DFT results

[RPBE] α-quartz SiO2 (space group P3221), (0001) surface, 10.9 Å film (remark: doubtful: it includes the strain energy of another functional's geometry): surface energy σ = 2.2 J m⁻²; vs measured: SiO2 (quartz, P3121): mean surface energy 0.78 J/m² (powder)
[DFT-PBE] (100)-oriented ZrTa5C6 surface (space group No. 12), d_slab = 9.6 Å: surface energy σ = 3.4 J m⁻²
[DFT-PBEsol] Na3PS4 (space group I-43m), (001) surface, 13.8 Å film: surface energy σ = 0.3 J m⁻²
[revTPSS] PbSb2O6-type CaSb2O6 (space group P-31m), (11-20) surface, 5.3 Å film (remark: doubtful: it includes the strain energy of another functional's geometry): surface energy σ = 1.3 J m⁻²
[DFT-PBEsol] (100)-oriented LiLaSb2 surface (space group No. 129), d_slab = 4.3 Å: surface energy σ = 0.9 J m⁻²
[PET-OMAD-S (machine-learned potential)] hcp Sc (space group P63/mmc), (0001) surface, 7.6 Å film: surface energy σ = 1.2 J m⁻²
[PET-OMat-S (machine-learned potential)] (11-20)-oriented Ge2SiC surface (space group No. 156), d_slab = 5.3 Å: surface energy σ = 0.8 J m⁻²
[DFT-PBE] (110)-oriented bcc Mo surface, d_slab = 20.1 Å: surface energy σ = 2.9 J m⁻²; vs measured: Mo (Im-3m): mean surface energy 3 J/m²
[MEAM (force field)] (0001)-oriented hexagonal close-packed Y surface, d_slab = 16.7 Å: surface energy σ = 1.7 J m⁻²
[DFT-PBE] (10-10)-oriented B8 MgTe surface, d_slab = 18.1 Å (remark: doubtful: it includes the strain energy of another functional's geometry): surface energy σ = 0.4 J m⁻²
[PET-OMAD-S (machine-learned potential)] (001)-oriented Pd4Se surface (space group No. 114), d_slab = 5.6 Å: surface energy σ = 1.2 J m⁻²
[PBEsol+D3(BJ)] (110)-oriented β-HgS surface, d_slab = 22.9 Å (remark: doubtful: it includes the strain energy of another functional's geometry): surface energy σ = 0.5 J m⁻²
[DFT (r2SCAN)] (11-20)-oriented HfSiC2 surface (space group No. 160), d_slab = 8.2 Å: surface energy σ = 1.6 J m⁻²
[WC] (111)-oriented fluorite CaF2 surface, d_slab = 9.6 Å (remark: doubtful: it includes the strain energy of another functional's geometry): surface energy σ = 0.4 J m⁻²; vs measured: surface energy 0.45 J/m² (fluorite, single crystal, (111) face, cleavage)
[MACE-MPA-0 (machine-learned potential)] (010)-oriented SnGeO4 surface (space group No. 65), d_slab = 10.0 Å: surface energy σ = 1.1 J m⁻²
[DFT-PBE] (001)-oriented FeTi2S4 surface (space group No. 12), d_slab = 15.0 Å (remark: doubtful): surface energy σ = 1.5 J m⁻²
[DFT (LDA)] ScAlN2 (space group Pmmn), (010) surface, 4.4 Å film (remark: doubtful: it includes the strain energy of another functional's geometry): surface energy σ = 1.3 J m⁻²
[DFT-PBEsol] Si2CGe (space group P3m1), (11-20) surface, 3.4 Å film: surface energy σ = 0.5 J m⁻²
[DFT-PBEsol] (110)-oriented NaScHgCd surface (space group No. 99), d_slab = 9.8 Å: surface energy σ = 0.8 J m⁻²
[DFT (r2SCAN)] (001)-oriented marcasite-type CrSb2 surface, d_slab = 4.7 Å (remark: not the ground state; doubtful: it includes the strain energy of another functional's geometry): surface energy σ = 0.6 J m⁻²
[DFT-PBEsol] (111)-oriented L12 NaPb3 surface, d_slab = 8.4 Å: surface energy σ = 0.4 J m⁻²
[DFT (r2SCAN)] (11-20)-oriented TiNbCN surface (space group No. 160), d_slab = 4.6 Å: surface energy σ = 3.2 J m⁻²
[DFT-PBEsol] (0001)-oriented rhombohedral V2O3 surface, d_slab = 4.7 Å: surface energy σ = 1.9 J m⁻²
[PET-MAD-S 1.6 (machine-learned potential)] chalcopyrite AgGaSe2 (space group I-42d), (110) surface, 6.3 Å film: surface energy σ = 0.4 J m⁻²